{"formula": "Rh₂Pt₄In₇Sn intermetallic", "sg": "Pm", "xc": "r2SCAN+SOC", "density of states N(E) averaged over approximately EF ± 0.4 eV [states/eV per atom]": 0.468}
{"formula": "PtAu", "sg": "R-3m", "xc": "PBEsol", "cell length a [Å]": 2.808, "lattice parameter c [Å]": 13.99, "crystal density [g/cc]": 20.45, "mean nearest-neighbour (NN) spacing [Å]": 2.808}
{"formula": "Cu2SnBi", "sg": "P-6m2", "xc": "N12", "density of states N(E) averaged over approximately EF ± 0.4 eV [states/eV per atom]": 0.367}
{"formula": "M'-YTaO4", "sg": "P2/c", "case": "+2.4% shear strain between [100] and [010]", "xc": "PBEsol", "calculated band gap [eV]": 4.0, "lab value": "unstrained YTaO4 (P2/c): band gap 5.1 eV (powder, absorption edge and luminescence excitation)"}